At the r2SCAN+rVV10 level, Cs4Nb2O7 in P-3m1, no. 164 shows a formation enthalpy of -2.49 eV atom⁻¹.

According to r²SCAN, InOF in Pbcm has an average volume per atom of 12.6 Å3/atom. When InOF (Fddd) is measured, the volume is 12.48 Å³/atom (diffraction).